First-principles data

Experimentally, LaP (Fm-3m) has a bulk modulus of 67 GPa. PET-OMAD-S (machine-learned potential) predicts that rocksalt lanthanum phosphide in No. 225 has a bulk modulus of 68 GPa.

PET-OMat-S (machine-learned potential) predicts that Co₃IrSi₄ in No. 6 has a bulk modulus of 191 GPa.

DFT-PBE gives Bi₄Au₂YLu in No. 99 a bulk modulus of 64 GPa.

DFT-PBEsol gives SnGe in P63mc a bulk modulus of 53 GPa.

DFT-PBE predicts that Sn₂SSe in No. 166 (using the Pb₂SSe cell parameters) has a bulk modulus of 36 GPa.

MACE-MPA-0 (machine-learned potential) predicts that BiSnAu₁₀ in No. 5 has a bulk modulus of 103 GPa.

DFT-PBEsol predicts that ZnPbPAs in P3m1 (on the lattice of ZnSnPAs) has a bulk modulus of 69 GPa.

PET-MAD-S 1.6 (machine-learned potential) gives InNbCGe in R3m (remark: doubtful: it relaxed to a cell whose proportions differ from the given one's by over 8%) a bulk modulus of 101 GPa.

Experimentally, unstrained SnSe (alpha-SnSe, GeS type, orthorhombic Pnma) has a bulk modulus of 31.1 GPa (synchrotron powder XRD in DAC). DFT (LDA) gives NaCl-type tin selenide (using the PbSe cell parameters) a bulk modulus of 45 GPa.

SevenNet-0 (machine-learned potential) gives Ag₄TeO₅ in No. 2 a bulk modulus of 44 GPa.

PET-MAD-S 1.6 (machine-learned potential) gives GaInSb₂ in No. 156 a bulk modulus of 44 GPa.

SevenNet-0 (machine-learned potential) predicts that Na₆PBi in No. 187 has a bulk modulus of 18 GPa.

Measurements on Ag (phase not stated) find a bulk modulus of 103.6 GPa (293 K, cubic, from single-crystal elastic constants). DFT-PBE predicts that hcp Ag in P63/mmc has a bulk modulus of 90 GPa.

Measurements on TlCl (Pm-3m) find a bulk modulus of 23.5 GPa. DFT-PBE gives TlCl in Fm-3m a bulk modulus of 19 GPa.

PET-OMAD-S (machine-learned potential) gives ZnHgS₂ in No. 123 a bulk modulus of 84 GPa.

SevenNet-0 (machine-learned potential) gives HfPbSiGeO8 in Imm2 a bulk modulus of 190 GPa.